crystal  symmetry  case  functional  remark  highest zone-center phonon [cm-1]  experiment
CsO  Immm  +3% uniaxial strain along [001]  PBEsol  without LO-TO splitting  833  unstrained CsO (Immm): highest zone-centre phonon 742.5 cm⁻¹ (powder, Raman)